First-principles data

Compound & Space group & System & Functional & Remark & Calculated band gap [eV] & experimental value \\
\hline
SrMg$_{2}$P$_{2}$ & #139 & - & HSE06 & - & 1.2 & - \\
NbPdPt & #107 & - & HSE06 & - & 0.0 & - \\
Pb$_{5}$SnSe$_{6}$ & #164 & - & DD-r²SCANH & - & 0.6 & - \\
FeIr$_{2}$Rh & #119 & - & HISS & - & 0.0 & - \\
MgLaSn$_{2}$ & #123 & - & HSE06 & - & 0.0 & - \\
RaNaSF & #129 & - & HISS & - & 4.5 & - \\
HgBe$_{3}$S$_{2}$Se$_{2}$ & #25 & biaxially strained by +0.8% in the (001) plane & HISS & - & 2.8 & - \\
TiSi$_{4}$C$_{5}$ & #119 & - & WC & - & 0.9 & - \\
ordered Cd$_{0.75}$Zn$_{0.25}$Se$_{0.75}$Te$_{0.25}$ & #6 & biaxially strained by -1.6% in the (010) plane & HSE06 & - & 1.6 & - \\
Zn$_{5}$NiO$_{6}$ & #12 & +3% [100]/[010] shear strain & WC & - & 0.5 & - \\
Fe$_{3}$Ga & #71 & under uniaxial strain of +2% in the [010] direction & PBEsol+SOC & - & 0.0 & - \\
Cu2ZnI4 & I-42m & +2% uniaxial strain along [100], other dimensions held & r²SCAN & - & 2.1 & Cu2ZnI4 (I-42m): band gap 3.1 eV (film, optical absorption) \\
CaYNi$_{2}$ & #123 & - & SG4 & - & 0.0 & - \\
SiSe$_{2}$F$_{5}$ & #12 & +1.5% [100]/[010] shear strain & r²SCAN+SOC & - & 0.0 & - \\
Au$_{2}$Pd$_{2}$SnSb & #160 & keeping the Au$_{2}$In$_{2}$SnSb lattice & HSE06 & - & 0.0 & - \\
InGa$_{2}$Al$_{3}$As$_{4}$Sb$_{2}$ & #8 & under uniaxial strain of +3% in the [100] direction & HSE06 & - & 0.7 & - \\
NiZn$_{2}$Al$_{6}$ & #189 & - & HISS & - & 0.0 & - \\
gallium phosphate & #82 & under uniaxial strain of +0.5% in the [110] direction & DSH & - & 9.9 & unstrained GaPO4 (P3121): band gap 7.1 eV \\
Ti3Ge & I4/mmm & - & WC & - & 0.0 & - \\
ordered In$_{0.125}$Ga$_{0.375}$Al$_{0.5}$N & #160 & - & TASK & - & 2.2 & - \\
In4GaAsSb4 & Imm2 & at 6 GPa & PBE0 & - & 1.3 & - \\
Li2AgBiBr6 & R3 & +3% biaxial strain in the (0001) plane & GGA-PBEsol & - & 2.4 & - \\
ordered Ge$_{0.25}$Si$_{0.75}$C & #115 & under uniaxial strain of -3% in the [001] direction & mBJ & - & 2.1 & - \\
Mg$_{2}$Y$_{3}$Hf & #123 & - & r²SCAN & - & 0.0 & - \\
LiCo2GaO4 & I-42m & - & HISS & not the ground state & 4.0 & - \\
tellurobismuthite (bismuth telluride) & - & under uniaxial strain of -2.4% in the [1$\bar{1}$00] direction & HSE06+D3 & - & 0.9 & unstrained Bi2Te3 (rhombohedral tetradymite, R-3m): band gap 0.17 eV \\
stannite Cu2ZnGeS4 & I-42m & - & mBEEF & - & 0.9 & band gap 2.25 eV (stannite, 300 K, direct) \\
AuCu$_{3}$ & #25 & keeping the AuAg$_{3}$ lattice & HSE12s & - & 0.0 & unstrained AuCu3 (phase not stated): band gap 0 eV (metallic, no gap) \\
Ba2LaRuO6 & R-3 & +1.5% biaxial strain in the (0001) plane & evGW0@r²SCAN & not the ground state & 2.1 & - \\
ordered Ge$_{0.5}$Si$_{0.5}$C & #187 & - & r²SCANh & - & 2.3 & - \\
AuCuSn & #44 & - & HSE06 & - & 0.0 & - \\
La$_{4}$N$_{2}$S$_{3}$ & #15 & under uniaxial strain of -3% in the [010] direction & r²SCAN & - & 2.0 & - \\